First-principles data

| formula | space group | system | observed | theory | average volume per atom [Å³/atom] |
|---|---|---|---|---|---|
| As1 Au1 Ba2 | R-3m | - | - | r2SCAN | 37.9 |
| wurtzite-derived Zn2SbN3 | - | - | - | PBEsol | 12.8 |
| Mg1 O6 Sr5 | C2/m | under biaxial strain of +1% in the (100) plane | - | rigid-ion Morse (force field) | 16.0 |
| LiNbCoAl | F-43m | - | - | optPBE-vdW | 13.3 |
| L10 TiAl | - | - | - | PBEsol | 15.8 |
| LuHfGe4 | Pm | - | - | BEEF-vdW | 19.2 |
| Mg4CdTe5 | I-4m2 | - | - | TPSS | 34.7 |
| Ag1 Al3 Ni2 | Cmmm | - | - | r2SCAN+rVV10 | 13.0 |
| CdAsP | C2 | - | - | r2SCAN | 23.9 |
| rock-salt MgSe | Fm-3m | +1.2% uniaxial strain along [001] | - | PBEsol | 20.3 |
| Cs1 Cu3 S1 Se1 | P3m1 | - | - | HSE03 | 30.1 |
| C1 Hf2 N3 Zr2 | P4mm | - | - | BLYP | 12.6 |
| hexagonal close-packed Rh | - | - | Rh (Fm-3m): volume = 13.75 Å³/atom (diffraction) | LDA | 13.3 |
| Cu1 Ga2 Li1 S1 Se3 | Cm | - | - | r2SCAN+D3(BJ)-ATM | 21.1 |
| Ag1 Co2 Ni3 | P4/mmm | under biaxial strain of +0.75% in the (001) plane | - | EAM (force field) | 12.3 |
| SnSi5C6 | P3m1 | - | - | LDA | 11.0 |